Calculated properties

Task: estimate the DFT-r2SCAN result for AuCuSe (Cmcm) (on the lattice of AuCuS).
Answer: DOS within ~0.2 eV of EF 0.071 states/eV per atom

Task: estimate the rVV10 result for urea phase IV (CH4N2O).
Answer: mean atomic volume 8.4 Å³/atom

Q: What does DFT (LDA) give for WReS2Te2 (Cm)?
A: The mean atomic volume is 20.7 Å³/atom.

Q: What does DD-RSH-CAM give for Li2CdSTe (No. 156)?
A: The calculated band gap is 2.66 eV.

Q: What does DFT-r2SCAN give for Sn2TiO4 (No. 135) (under uniaxial strain of +3% in the [110] direction, other dimensions fixed)?
A: The effective mass of electrons is 1.26 m₀.

Q: What does DFT-r2SCAN give for NpNi2Ge2 (No. 123) (+0.5% [001] uniaxial strain)?
A: The DOS within ~0.4 eV of EF is 1.102 states/eV per atom, the largest local spin magnetic moment μ_spin is 3.590 μB, the E_strained − E_unstrained is 0.218 meV/atom and the uniaxial stress (tension positive) is 0.517 GPa.

Q: What does HSEsol give for Ti4InN2S (P-6m2)?
A: The B0 is 178 GPa.

Task: estimate the DFT-r2SCAN result for LaHfPO6 (No. 149) (constrained to the LaHfSbO6 lattice).
Answer: effective mass of electrons 0.60 m₀

Q: What does DFT-r2SCAN give for Cd2HgS2Te (Cm)?
A: The effective mass of electrons is 0.07 m₀.

Q: What does DFT-PBEsol give for Ba2PdNiSb2 (No. 187) (+2.4% biaxial strain parallel to (0001))?
A: The mean atomic volume is 28.9 Å³/atom.

Task: estimate the DFT-r2SCAN result for PbZrO3 (Pbam) (+1% biaxial strain in the (001) plane).
Answer: hole eff. mass (directional harmonic avg.) 0.719 m₀, E_strained − E_unstrained 2.064 meV/atom and ⟨σ∥⟩ (tension positive) 2.231 GPa

Task: estimate the DFT-HSE06 result for La2LuSn2 (Immm).
Answer: ΔHf -0.81 eV per atom

Q: What does rSCAN give for zinc antimonate (No. 12) (remark: doubtful: it includes the strain energy of another functional's geometry)?
A: The ΔHf is -1.49 eV per atom.

Task: estimate the MACE-MPA-0+D3(BJ) (machine-learned potential) result for selenium(VI) oxide (No. 63) (at 4 gigapascals) (remark: doubtful: it relaxed to a cell whose proportions differ from the given one's by over 8%).
Answer: mean atomic volume 16.0 Å³/atom
Experimentally, SeO3 (P-421c) at ambient pressure has a volume of 15.32 Å³/atom (diffraction).

Q: What does DFT-PBEsol give for MoSn3S6Se2 (C2/m) (at 1 GPa)?
A: The mean atomic volume is 22.8 Å³/atom.

Task: estimate the RS-DDH result for C4H6O2 (P21/c).
Answer: calculated band gap 9.32 eV

Q: What does r²SCAN+rVV10 give for ordered Sn1.5Ge1.5Cl8 (No. 1)?
A: The hole eff. mass (directional harmonic avg.) is 1.312 m₀.

Q: What does DFT-r2SCAN give for ordered Mg0.5Zn1.5CuSi (No. 156)?
A: The DOS within ~0.2 eV of EF is 0.259 states/eV per atom.

Task: estimate the EAM (force field) result for Ti5Co4Ag (No. 123) (remark: doubtful: it relaxed to a cell whose proportions differ from the given one's by over 8%).
Answer: mean atomic volume 14.9 Å³/atom

Task: estimate the DFT (LDA) result for AgCu8 (No. 162).
Answer: calculated band gap 0.00 eV

Q: What does DFT-r2SCAN give for In3Ga4Sb3As4 (No. 160) (-3% biaxial strain parallel to (10-10))?
A: The a is 4.324 Å, the c-axis lattice parameter is 71.46 Å, the mass density is 5.700 g/cm3, the mean NN distance is 2.529 Å, the minimum first-shell distance around As is 2.413 Å and the d_max from As to its first coordination shell is 2.619 Å.

Task: estimate the DFT-r2SCAN result for Cu2Au3Sn (Cmmm).
Answer: mean atomic volume 16.5 Å³/atom

Task: estimate the HSE06+D3 result for cyclohexaselenium (elemental selenium) (at 3 gigapascals).
Answer: c-axis lattice parameter 4.189 Å, mass density 5.440 g/cm3 and relative volume variation -18.66 %
As measured, Se (rhombohedral Se6 (cyclohexaselenium), R-3) at ambient pressure has a density of 4.71 g/cm³ (293 K, X-ray density, X-ray diffraction). As measured, Se (rhombohedral, R-3) at ambient pressure has a = 11.36, c = 4.43 Å.

Task: estimate the DFT-PBEsol result for NbSbO5 (No. 129) (constrained to the NbVO5 lattice).
Answer: GH 33.85 GPa, VRH-averaged elastic modulus E 93.41 GPa, second-order elastic constant C11 181.6 GPa, second-order elastic constant C12 130.5 GPa and second-order elastic constant C13 105.9 GPa

Q: What does DFT-r2SCAN give for TiRh7 (Fm-3m) (-1% biaxial strain in the (110) plane)?
A: The mean atomic volume is 13.6 Å³/atom.

Task: estimate the r²SCAN+SOC result for TiTe3 (P4/mmm).
Answer: magnetic moment per atom 0.49 μ_B/atom

Q: What does DFT-PBEsol give for CrRu2Rh6 (C2/m)?
A: The mean atomic volume is 13.2 Å³/atom.

Task: estimate the DFT-PBEsol result for ordered AlP0.2As0.4Sb0.4 (No. 119) (constrained to the Ga5PAs2Sb2 lattice).
Answer: hole eff. mass (directional harmonic avg.) 0.224 m₀, GH 35.14 GPa, VRH-averaged elastic modulus E 90.43 GPa, second-order elastic constant C11 126.0 GPa and second-order elastic constant C12 32.33 GPa

Q: What does DFT-r2SCAN give for Rb2GeBr2I2 (No. 139)?
A: The hole eff. mass (directional harmonic avg.) is 0.177 m₀, the GH is 7.58 GPa, the VRH-averaged elastic modulus E is 19.69 GPa, the second-order elastic constant C11 is 39.30 GPa and the second-order elastic constant C12 is 8.28 GPa.

Task: estimate the r²SCAN+rVV10 result for CuGeIn2O5 (No. 156).
Answer: mass density 6.732 g/cm3, mean NN distance 2.125 Å, a 3.294 Å, c-axis lattice parameter 11.70 Å and ⟨dNN⟩ (Cu site, 6-fold coordination) 2.251 Å

Q: What does r²SCAN+D3(BJ) give for TaSn3S5Te3 (No. 156)?
A: The DOS within ~0.4 eV of EF is 0.548 states/eV per atom.

Q: What does OFR2 give for NbSnSi6C4Ge4 (No. 38)?
A: The DOS within ~0.4 eV of EF is 0.354 states/eV per atom.